{"compound": "alpha-lithium gallate(11-20) surface", "system": "7.2-Å-thick slab", "method": "HSE06@PBE", "calculated smallest direct gap [eV]": 4.256, "observed": "bulk LiGaO2 (Pna21): band gap 5.2 eV"}
{"compound": "orthorhombic ordered WSe1.5Te0.5", "space_group": "Pmc21, orthorhombic", "system": "ultrathin sheet, 2 monolayers", "method": "HSE06@PBE", "calculated smallest direct gap [eV]": 1.500}
{"compound": "layered hexagonal aluminum nitride(10-10) surface", "space_group": "P63/mmc, hexagonal", "system": "14.3-Å-thick slab", "method": "PBE0@PBE", "calculated smallest direct gap [eV]": 3.756, "observed": "AlN (F-43m): smallest direct gap 5.93 eV (film, spectroscopic ellipsometry)"}
{"compound": "β-magnesium chloride", "method": "HSE06@PBE", "calculated smallest direct gap [eV]": 6.944, "observed": "MgCl2 (R-3m): band gap 9.2 eV"}
{"compound": "rhombohedral ordered Mo0.25W0.75S2", "space_group": "R3m, rhombohedral", "system": "ultrathin sheet, layer number N = 1", "method": "LDA", "calculated smallest direct gap [eV]": 1.764, "observed": "Mo0.25W0.75S2 (alloy, P63/mmc): optical gap 1.9 eV (1 layer, reflectance contrast at room temperature)"}
{"compound": "orthorhombic ordered Ge0.5Sn0.5S0.5Te0.5", "space_group": "Amm2, orthorhombic", "system": "ultrathin sheet, layer number N = 1", "method": "HSE06", "calculated smallest direct gap [eV]": 1.007}
{"compound": "β-hafnium nitride chloride", "system": "ultrathin sheet, 2 monolayers", "method": "PBE+D3(BJ)", "calculated smallest direct gap [eV]": 2.531, "observed": "bulk HfNCl (R-3m): smallest direct gap 4.0 eV (powder, optical spectroscopy)"}
{"compound": "MgO (magnesium oxide)", "system": "film with its surfaces parallel to the (110) planes, roughly 12 angstroms thick", "method": "HSE06@PBE", "calculated smallest direct gap [eV]": 3.714}
{"compound": "In2SeS", "space_group": "R3m", "method": "PBE+D3(BJ)", "calculated smallest direct gap [eV]": 0.497}
{"compound": "CdI2-type magnesium iodide", "system": "ultrathin sheet, layer number N = 1", "method": "HSE06@PBE", "calculated smallest direct gap [eV]": 5.047}
{"compound": "orthorhombic ReMoS2Te2(110) surface", "space_group": "Imm2, orthorhombic", "system": "10.1-Å-thick slab", "method": "PBEsol", "calculated smallest direct gap [eV]": 0.309}
{"compound": "orthorhombic Au2MgSiS4", "space_group": "Pmn21, orthorhombic", "system": "ultrathin sheet, 2 monolayers", "method": "LDA", "calculated smallest direct gap [eV]": 1.796}